Computed values

r2SCAN+D3(BJ) run on alpha-SeO2, 1.5 GPa finished: volume = 14 Å³/atom; vs observed: SeO2 (P42/mbc) at ambient pressure: volume 14.65 Å³/atom (173 K, diffraction)
GGA-PBEsol run on Cd2Hg2ZnSe5 (space group No. 119), uniaxially strained by -2% along [001] finished: volume = 27 Å³/atom
GGA-PBEsol run on CrMnPd6 (space group P4/mmm) finished: volume = 14 Å³/atom
LDA run on tialite (Al2TiO5) finished: volume = 10 Å³/atom
CHGNet 0.3.0 (machine-learned potential) run on TiCo4Ge3 (space group No. 139), 9 GPa (remark: doubtful: it relaxed to a cell whose proportions differ from the given one's by over 8%) finished: volume = 12 Å³/atom
MACE-MPA-0 (machine-learned potential) run on Pt3Si (space group No. 221) finished: volume = 15 Å³/atom
PET-OMAD-S (machine-learned potential) run on RbNa2Li3P2 (space group No. 166) finished: volume = 23 Å³/atom
HSE run on V4CoNi3Si4 (space group Pmm2), at 2 GPa finished: volume = 13 Å³/atom
vdW-DF-C09 run on Li2CaGe (space group No. 225) finished: volume = 18 Å³/atom
HSE run on YSc2GaN4 (space group No. 1), ordered P1 structure with 54% unlike-atom pairs finished: volume = 12 Å³/atom
N12 run on LiCa2AgCl6 (space group No. 146), 1 GPa finished: volume = 23 Å³/atom
r²SCAN run on SrAg2GeS2Se2 (space group P1), P1 order with 50% unlike pairs finished: volume = 24 Å³/atom